Calculated properties

Q: What does GGA-PBEsol give for iron substituting for nickel (site 2 of 4) in Co5PdNi4 in P3m1 (dopant: Fe, 8.33%)?
A: The density of states within about 0.4 eV of the Fermi level is 1.085 states/eV per atom, the spin polarisation near the Fermi level is -62.44 %, the net spin moment of the cell is 35.18 μB and the largest spin moment on one atom is 2.534 μB.

Q: What does r²SCAN+rVV10 give for In substituting for Pt (next to 2 S and 4 Se) in Pt2SSe3 in Pm (12.5% In)?
A: The density of states within about 0.4 eV of the Fermi level is 0.177 states/eV per atom.

Q: What does rev-vdW-DF2 give for NbW2MoSe8 in Pmm2?
A: The density of states within about 0.4 eV of the Fermi level is 0.314 states/eV per atom.

Q: What does GGA-PBE give for face-centered cubic cobalt?
A: The density of states within about 0.4 eV of the Fermi level is 1.143 states/eV per atom, the spin polarisation near the Fermi level is -69.17 %, the largest spin moment on one atom is 1.631 μB, the Drude plasma energy (mean over directions) is 7.414 eV and the resistivity times mean free path, ρλ (mean over directions) is 4.559 10⁻¹⁶ Ω m².
Experiment gives Co (P63/mmc) a plasma energy of 3.97 eV (Drude fit by eye to infrared optical constants) and a product of resistivity and mean free path of 12.2 10⁻¹⁶ Ω m² (film, by Fuchs' model, Fuchs-Sondheimer fit of resistivity against thickness). Experiment gives Co (cubic close-packed (fcc), nanocrystalline, Fm-3m) an ordered moment of 1.8 μB (film, 21.6 nm, for Co, 300 K, SQUID magnetometry).

Task: estimate the GGA-PBEsol result for Ga2NP in P3m1.
Answer: density of states within about 0.4 eV of the Fermi level 0.078 states/eV per atom, shear modulus (Hill average) 56.09 GPa, Young's modulus (Hill average) 144.2 GPa, elastic constant C11 178.5 GPa, elastic constant C12 81.24 GPa and elastic constant C13 59.58 GPa

Q: What does r²SCAN give for zinc substituting for aluminum in Nb4AlC3 MAX phase (dopant: Zn, 25%) (remark: doubtful: the average over energy may be far from the value at the Fermi level itself, and can even change the other way)?
A: The density of states within about 0.4 eV of the Fermi level is 0.277 states/eV per atom.

Task: estimate the MS2 result for Pt2CuAl in P4/mmm.
Answer: density of states within about 0.4 eV of the Fermi level 0.205 states/eV per atom

Task: estimate the r²SCAN result for a neutral missing titanium atom in titanium monosilicide in Cmmm (32 atoms/cell).
Answer: density of states within about 0.4 eV of the Fermi level 0.593 states/eV per atom

Q: What does MS2 give for YCuAs2 in P4/nmm?
A: The density of states within about 0.4 eV of the Fermi level is 0.222 states/eV per atom.

Task: estimate the optB88-vdW result for arsenic substituting for sulfur (next to 3 Mo) in MoVS4 in P-6m2 (dopant: As, 25%).
Answer: density of states within about 0.4 eV of the Fermi level 0.717 states/eV per atom

Task: estimate the r²SCAN result for chromium substituting for molybdenum (site 1 of 3) in Mo3Ru6Co in P3m1 (dopant: Cr, 11.1%).
Answer: density of states within about 0.4 eV of the Fermi level 0.936 states/eV per atom, spin polarisation near the Fermi level -5.84 %, net spin moment of the cell 7.422 μB and largest spin moment on one atom 2.259 μB

Q: What does GGA-PBE give for Hf2ZrCN2 in Fmm2?
A: The density of states within about 0.4 eV of the Fermi level is 0.226 states/eV per atom.

Task: estimate the GGA-PBEsol result for boron substituting for carbon in Si9C in R3m (1/4 substitution).
Answer: density of states within about 0.4 eV of the Fermi level 0.095 states/eV per atom

Task: estimate the rev-vdW-DF2 result for tantalum substituting for tungsten (site 3 of 4) in ordered WS0.75Te1.25 in Pm (dopant: Ta, 25%).
Answer: density of states within about 0.4 eV of the Fermi level 0.366 states/eV per atom

Task: estimate the GGA-PBEsol result for an isolated sheet of ordered Zr0.5Ti1.5Te2P.
Answer: density of states within about 0.4 eV of the Fermi level 0.464 states/eV per atom

Q: What does r²SCAN+rVV10 give for C15 ScIr2 in Fd-3m?
A: The density of states within about 0.4 eV of the Fermi level is 0.733 states/eV per atom.